Crystal; Symmetry; System; Theory; Remark; Result; measured
Hf1 Pd10 Ta1; C2/m, monoclinic; -; mBEEF; doubtful: it includes the strain energy of another functional's geometry; E_f -0.6 eV/atom; -
Ir2 Ni1 Pt1; I-4m2, tetragonal; -; PBEsol; -; minimum optical phonon frequency ω_min at the Γ point (imaginary modes negative) 142.6 1/cm; -
P2 Sb4 Sn3 Zn3; Cm, monoclinic; -; r2SCAN; -; "crystal density 5.386 g cm⁻³; average nearest-neighbour interatomic distance 2.531 Å; cell parameter a 7.452 Å; lattice parameter b 12.93 Å; cell length c 7.477 Å; conventional unit cell angle β 109.5 deg"; -
BaAu2GeTe4; I222; -; M11; -; calculated electronic band gap 4.4 eV; -
Mg2 S1 Se4 Zn3; R3m, rhombohedral; (10-10) plane strained biaxially by +1.6%; r²SCAN+D3(BJ); -; calculated electronic band gap 2.1 eV; -
Fe2 Ti3 Zn1; P4/mmm, tetragonal; -; PBEsol; -; density of states within about 0.4 eV of the Fermi energy 0.645 states/eV per atom; -
CaLa2Mg; P4/mmm; -; r2SCAN; -; "density of states within about 0.2 eV of the Fermi energy 0.924 states/eV per atom; average v_F 2.660 10⁵ m/s; directionally averaged bare plasma frequency 2.385 eV; ħω_p,ab 2.423 eV; Drude plasma energy ħω_p along the c axis 2.309 eV; ρ × λ (directional average) 29.96 10⁻¹⁶ Ω m²"; -
Br4 Ca1 Pb3 Te2; Pm, monoclinic; -; rVV10; -; "G_VRH 11.22 GPa; Hill Young's modulus E_H 28.99 GPa; highest Γ-point phonon frequency of the simulation cell 185.1 1/cm; formation energy referenced to the R-3m phases of Pb2TeBr2 and Ca2TeBr2 -0.188 meV atom⁻¹; Poisson's ratio ν_H in the Hill approximation 0.291"; -
N2 O3 Ti3; Cmcm, orthorhombic; -; HSE06; -; volume 11 Å^3/atom; -
Ge1 Si3 V1 W1; Cm, monoclinic; -; LDA; doubtful: it includes the strain energy of another functional's geometry; E_f -0.4 eV/atom; -
F6 Mg1 V2; C2/m, monoclinic; -; r²SCAN+D3(BJ); not the ground state; maximum local spin moment 2.423 μ_B; -
Al1 In1 La1 Y1; F-43m, cubic; -; MACE-MPA-0 (machine-learned potential); -; bulk modulus 54 GPa; -
cubic boron nitride; -; (110) plane strained biaxially by +2.4%; LDA; -; calculated direct band gap 7.999 eV; BN (hexagonal (layered), P63/mmc): smallest direct gap 6.42 eV (film, 300 K, photocurrent excitation spectroscopy)
Au1 Ge1 Lu1; P63mc, hexagonal; ε = +2% along [1-100], all other strain components zero; HSE06; -; calculated electronic band gap 0.0 eV; -
In3 Nb1 V2; C2/m, monoclinic; -; r2SCAN; -; mean distance between the indium site and the 12 closest atoms 2.942 Å; -
K2SrMg2S4; C2/m; -; r2SCAN; -; E_f -1.7 eV/atom; -